First-principles data

We ran optB88-vdW on NaOsO₃ (Pnma) and found that its shear modulus (isotropic average) is 90.7 GPa, its isotropic modulus of elasticity E is 228 GPa, its Poisson's ratio (polycrystalline average) is 0.260, its C11 is 280 GPa, its C12 is 72.4 GPa and its C13 is 144 GPa. We ran r2SCAN+D3 on Ta₄AlC₃ MAX phase and found that its average volume per atom is 12.6 Å³/atom. In the lab, it shows a volume of 12.64 Å³/atom (293 K, diffraction). We ran PBE0 on aragonite (CaCO₃) (remark: of the electrons alone, at long wavelengths) and found that its index of refraction (n) is 1.62 and its birefringence magnitude is 0.146. As measured, CaCO3 (Pnma) has a refractive index of 1.63 (aragonite, at 589 nm, average over directions) and a size of the birefringence of 0.153 (aragonite, single crystal, average value for the natural mineral). We ran GGA-PBEsol on BaSO4 (Pnma) and found that its C33 is 107 GPa, its C44 is 2.0 GPa and its C66 is 21.0 GPa.